Computed values

LDA run on SeTe3VW in P3m1, No. 156, +2.4% equibiaxial strain in (0001), other strain components zero finished: calculated band gap = 0.00 eV
MEAM (force field) run on LiMg2 in P-3m1, No. 164 finished: shear modulus (Hill average) = 10.81 GPa, Young's modulus (Hill average) = 28.66 GPa, elastic constant C11 = 49.35 GPa, elastic constant C12 = 23.72 GPa, elastic constant C13 = 12.61 GPa, elastic constant C33 = 50.35 GPa
PBEsol+D3(BJ) run on AlGaN4P2 in Pmm2, No. 25 finished: density of states within about 0.2 eV of the Fermi level = 0.132 states/eV per atom
PET-MAD-S 1.6+D3(BJ) (machine-learned potential) run on AlBN2 in P-6m2, No. 187 finished: lowest optical phonon at the zone centre (negative if imaginary) = -157.3 cm⁻¹
MACE-MPA-0 (machine-learned potential) run on CsPt2S3 in R-3m, No. 166 finished: elastic constant C44 = 8.49 GPa, Poisson's ratio (Hill average) = 0.300, longitudinal speed of sound in a polycrystal = 2.980 km/s, transverse speed of sound in a polycrystal = 1.593 km/s, elastic Debye temperature = 175.2 K
MACE-MPA-0 (machine-learned potential) run on O4ScTa in I-4m2, No. 119 finished: shear modulus (Hill average) = 55.54 GPa, Young's modulus (Hill average) = 149.8 GPa, elastic constant C11 = 337.3 GPa, elastic constant C12 = 104.0 GPa, elastic constant C13 = 116.4 GPa, elastic constant C33 = 189.4 GPa
GW (G0W0 from LDA) run on rock-salt NaCl in Fm-3m finished: calculated smallest direct gap = 7.900 eV; vs measured: band gap = 8.61 eV (NaCl structure)
GLLB-SC run on MgZn2O3 in P3m1, at 16 GPa finished: calculated smallest direct gap = 3.389 eV; vs measured: MgZn2O3 (alloy, P63mc): band gap = 3.99 eV (film, optical transmission)
PBEsol run on ordered Ta0.5Nb0.5N in P3m1, No. 156, at a pressure of 2.5 GPa finished: density of states within about 0.4 eV of the Fermi level = 0.303 states/eV per atom
PBE run on AsNbO5 in P4/nmm, No. 129, +2% uniaxial deformation along [110] finished: lattice constant a = 6.808 Å, lattice constant c = 4.117 Å, density = 4.314 g/cm³, mean distance to the nearest neighbour = 1.727 Å, shortest distance from O to its first shell of neighbours = 1.706 Å, longest distance from O to its first shell of neighbours = 1.779 Å
PBE run on BaFe2P4 in Fddd, No. 70 finished: largest spin moment on one atom = 0.000 μB
PBE run on Cd4HfSnO8 in P2/m, at 5 GPa finished: mean electron effective mass = 0.19 m_e
PBEsol run on Al2LaNi in Cmmm, No. 65, -0.75% equibiaxial strain in (001) finished: volume = 19.6 Å³/atom
PBEsol run on AlSnZr4 in P-6m2, No. 187 finished: density = 6.819 g/cm³, mean distance to the nearest neighbour = 2.871 Å, lattice constant a = 4.949 Å, lattice constant c = 5.860 Å, mean distance from the Sn site to its 11 nearest neighbours = 3.068 Å
r²SCAN run on LuCuSn in P63mc, +0.8% biaxial strain in the (10-10) plane finished: density of states within about 0.2 eV of the Fermi level = 0.129 states/eV per atom, energy relative to the unstrained cell = 1.045 meV/atom, mean in-plane stress, positive in tension = 1.311 GPa
r²SCAN run on MgO3Zr in P4mm, No. 99 finished: mean electron effective mass = 0.46 m_e
optB88-vdW run on GeHfSi in Fdd2, No. 43 finished: bulk modulus = 116 GPa
rev-vdW-DF2 run on CdCl2 in R-3m, -1.5% biaxial strain in the (0001) plane finished: lowest optical phonon at the zone centre (negative if imaginary) = 128.5 cm⁻¹
PBE run on BeLa2Sb2Te in P-6m2, at 1.5 GPa finished: volume = 37.5 Å³/atom
vdW-DF2 run on Cu2GeSiSr2 in Pmm2, No. 25 finished: density of states within about 0.2 eV of the Fermi level = 0.712 states/eV per atom
PBE run on Al3Cu3Pt2 in P-6m2, No. 187 finished: density = 9.086 g/cm³, mean distance to the nearest neighbour = 2.501 Å, lattice constant a = 4.231 Å, lattice constant c = 7.800 Å, mean distance from the Pt site to its 11 nearest neighbours = 2.650 Å
PBE run on ordered Cd0.5Zn0.5P2 in F222, No. 22 finished: elastic Debye temperature = 332.6 K, hole mass (harmonic mean over directions) = 0.860 m_e
LDA run on C15 Au2Na finished: volume = 19.2 Å³/atom; vs measured: volume = 20.16 Å³/atom (diffraction)
AM05 run on HfNbO8VZr in I-4, No. 82, at a pressure of 1.5 GPa finished: largest spin moment on one atom = 1.418 μB